Simulation summary

SnGeSi (P3m1) | PET-OMat-S (machine-learned potential) (remark: without LO-TO splitting) | highest-frequency Γ mode without LO–TO splitting 390 cm^-1
Pb2Cl5F (I4mm) | HSE06 | D_calc 3.594 g/cm^3 | ⟨dNN⟩ 2.402 Å | lattice parameter a 7.468 Å | c-axis lattice parameter 10.12 Å | average F nearest-neighbor distance 2.206 Å | average Cl nearest-neighbor distance 2.510 Å
ZrNi2Si2 (I4/mmm) | WC | heat of formation -0.9 eV per atom
Ag4CaSb2 (R-3m) | r²SCAN+rVV10 | heat of formation -0.3 eV per atom
CoPdNi2N (P4/mmm) | OFR2 | average DOS within approximately ±0.2 eV of the Fermi level 1.032 states/eV per atom | spin polarization P close to the Fermi level -60.74 % | maximum spin magnetic moment on a single atom 1.646 Bohr magnetons
Sc6Bi2SbS3 (C2/m), +1.6% uniaxial strain along [010], other dimensions held | optB88-vdW | computed bandgap 0.0 eV
VRh (Pm-3m) | OFR2 | average volume per atom 14 Å3/atom; vs lab value: VRh (P4/mmm): volume = 13.58 Å³/atom (diffraction)
Rb2KNa3F6 (C2) | r2SCAN | maximum zone-centre vibrational frequency of the computational cell 375.4 cm^-1
CsNa2H3 (Immm) | MACE-MPA-0 (machine-learned potential) | bulk modulus K 21 GPa
Sc2Pd3Sn2 (R3m) | OFR2 | average DOS within approximately ±0.2 eV of the Fermi level 0.656 states/eV per atom
In2Si2O7 (C2/m) | vdW-DF-cx | average volume per atom 12 Å3/atom; vs lab value: volume = 11.89 Å³/atom (300 K, diffraction)
CaIn2O4 (P21/m) | LMBJ (remark: doubtful) | mh* (harmonic average over directions) 2.381 mₑ
LaYMo2N6 (Amm2), -0.75% biaxial strain in the (010) plane | r2SCAN (remark: doubtful) | orientationally averaged electronic relative permittivity εr,∞ 8.608 | direction-averaged n(0) 2.934
BaZnPH (P3m1) | r2SCAN | lattice parameter a 4.223 Å | c-axis lattice parameter 5.038 Å | D_calc 5.009 g/cm^3 | ⟨dNN⟩ 2.107 Å
Cu2HgSnSe3Te (Cm), -1.5% biaxial strain in the (010) plane | PBEsol | lowest zone-center optical phonon frequency (negative if imaginary) 32.19 cm^-1
GeZr3C3Sn (Pmm2) | rVV10 | lowest zone-center optical phonon frequency (negative if imaginary) 37.11 cm^-1
Li3VS3Se (R3m) | PBEsol | static dielectric constant ε0 4
Sr2SiO4 (I4/mmm) | r2SCAN | computed minimum direct energy gap 5.178 eV
VNO (I41md) | rev-vdW-DF2 | computed minimum direct energy gap 0.537 eV
Ag2HfBr4Cl2 (C2/m) | r²SCAN+D3(BJ) | heat of formation -1.3 eV per atom
BeZn2Se3 (Imm2) | BLYP+U | static dielectric constant ε0 10
PbSnTeSe (P21/m) | HISS+SOC | computed minimum direct energy gap 0.627 eV
chalcopyrite BeGeP2 | r2SCAN | elastic stiffness constant C44 84.92 GPa | maximum zone-centre vibrational frequency of the computational cell 598.3 cm^-1 | Poisson's ratio νH in the Hill approximation 0.191 | longitudinal wave velocity of the polycrystalline aggregate 7.370 km/s | isotropic aggregate VS 4.554 km/s | elastic-constant Debye temperature TD 576.4 K
Sr2MgBN3 (P4/mmm) | vdW-DF3-opt2 | computed bandgap 0.6 eV
Mg5SeS2Te2 (Imm2) | PBEsol | heat of formation -1.1 eV per atom
Zn2Hg2SeTe3 (Pmm2) | LDA | bulk modulus K 53 GPa
InHCl2 (R-3m) | LDA | average volume per atom 29 Å3/atom
Mg3Cd3Zn2O8 (P4mm) | MACE-MPA-0 (machine-learned potential) | average volume per atom 11 Å3/atom
Mg3ZnS4 (Cmmm) | PBEsol+D3 | average volume per atom 17 Å3/atom
KNaMg2As2 (P4mm) | r²SCAN+D4 | lowest zone-center optical phonon frequency (negative if imaginary) 85.99 cm^-1 | orientationally averaged electronic relative permittivity εr,∞ 6.339 | direction-averaged n(0) 2.518
Sr2AgO4 (I4/mmm) | r²SCAN+rVV10 | average volume per atom 14 Å3/atom
hexagonal perovskite Ba5Ta4O15, +2% biaxial strain in the (0001) plane | HSEsol | computed bandgap 4.3 eV; vs lab value: Ba5Ta4O15 (P-3m1): optical gap = 4.06 eV (undoped)